Computed values

ordered MoS0.75Se0.5Te0.75 in Pm
functional: PBE+D3(BJ)
shortest center-to-vertex distance in the S coordination polyhedron: 2.385 Å
longest center-to-vertex distance in the S coordination polyhedron: 2.424 Å

γ-CuTi-type AgZr
functional: MEAM (force field)
V/N: 20.0 Å3/atom
expt.: volume = 19.85 Å³/atom (diffraction)

VHfSiGe in Pmm2
functional: r²SCAN
density of states N(E) averaged over approximately E_F ± 0.2 eV: 0.613 states/eV per atom

Sn2Ir in Fm-3m
functional: LDA
softest optical mode frequency at q = 0 (negative if unstable): 148.8 cm⁻¹

TiO2-II in Pbcn, +1.6% uniaxial strain along [001]
functional: PBEsol
longest center-to-vertex distance in the O coordination polyhedron: 2.075 Å
mean transverse strain ε_trans: -0.514 %

TiVC2 in P-6m2
functional: PBE
density of states N(E) averaged over approximately E_F ± 0.2 eV: 0.368 states/eV per atom
average band velocity magnitude at E_F: 4.165 10⁵ m/s

PtAl2 in I4/mmm, -1% biaxial strain in the (001) plane
functional: EAM (force field)
softest optical mode frequency at q = 0 (negative if unstable): 165.3 cm⁻¹

NiRbF3 in Pm-3m
functional: PBEsol+U
max. atomic spin moment m_s: 1.775 μ_B

IrPtGeSi in Pm
functional: PET-OMat-S (machine-learned potential)
heat of formation: -0.55 eV/atom

rhombohedral perovskite AlLaO3, (0001)-plane biaxial strain: +1.6%
functional: PBE
strain energy E_s: 6.793 meV per atom
⟨σ_∥⟩ (tension positive): 6.271 GPa

ordered InSbS0.5Te2.5, ultrathin sheet, in the Bi2Sb2STe5 lattice
functional: HSE06@PBE
calculated minimum vertical band gap: 1.154 eV

TaYBa2O6 in P4/mmm, under uniaxial strain of +2% in the [110] direction, other dimensions fixed
functional: PBE
CBM effective mass: 0.63 m0